DFT results

Formula, Space group, System, Method, Remark, Result, expt.
TlGaSe2, I4/mcm, (110) surface, r2SCAN+rVV10, -, ionization energy 4.7 eV, -
olivine-type Mn2SiS4, Pnma, -, Boltzmann equation in r2SCAN, without scattering by spins, ratio of the best direction's lattice thermal conductivity to the worst's at 300 K by the Boltzmann equation in r2SCAN 1.99; lattice thermal conductivity in its worst direction at 300 K by the Boltzmann equation in r2SCAN 1.68 W/(m K); mean lattice thermal conductivity in r2SCAN at 300 K 2.48 W/(m K), -
AuSi, "P6_3/mmc, hexagonal", -, r²SCAN, -, shear modulus 19 GPa; Young's modulus 54 GPa, -
GaPt2Mg4Ge, "P4/mmm, tetragonal", -, r²SCAN, -, volume 17 Å³/atom, -
In3CuSb2Te2, "P-4m2, tetragonal", -, r2SCANh, -, calculated least direct gap 0.58 eV; density 5.78 g/cm³; energy above competing phases 10 meV/atom, -
GaTa4Si (111), "P4/mcc, tetragonal", -, r²SCAN, -, surface energy 2.7 J/m2, -
CaTiB2O6, "R-3, rhombohedral", "temperature: 300, mass of: Ca, mass: 137.3", "Boltzmann equation in r2SCAN, with Ca's mass set to 137.3", -, "share of the lattice thermal conductivity that is tunnelling between modes at 300 K by the Boltzmann equation in r2SCAN, with one element's mass changed 4.30 %; share of the heat-carrying phonons' scattering that is by four-phonon collisions at 300 K by the Boltzmann equation in r2SCAN, with one element's mass changed 6.6 %; free path beyond which half of the heat is carried at 300 K by the Boltzmann equation in r2SCAN, with one element's mass changed 41.4 nm; lattice thermal conductivity along a at 300 K by the Boltzmann equation in r2SCAN, with one element's mass changed 7.93 W/(m K); lattice thermal conductivity along b at 300 K by the Boltzmann equation in r2SCAN, with one element's mass changed 7.93 W/(m K); lattice thermal conductivity along c at 300 K by the Boltzmann equation in r2SCAN, with one element's mass changed 5.24 W/(m K)", -
VScO4, "Cmcm, orthorhombic", -, HSE, -, calculated least direct gap 4.64 eV, "VScO4 (I41/amd): optical gap = 3.49 eV (77 K, lowest band of the luminescence excitation spectrum)"
IrU2C2, "I4/mmm, tetragonal", -, r²SCAN, -, formation energy -0.5 eV/atom, -
GaHf4C2, "Cmcm, orthorhombic", -, r²SCAN, -, shear modulus 118 GPa; Young's modulus 288 GPa, -
La3Si2O (111), "C2/c, monoclinic", -, r²SCAN, -, work function 2.4 eV, -
Mo3BaO10, "P2_1/c, monoclinic", -, r2SCANh, -, net magnetic moment 0.0 μB/atom, -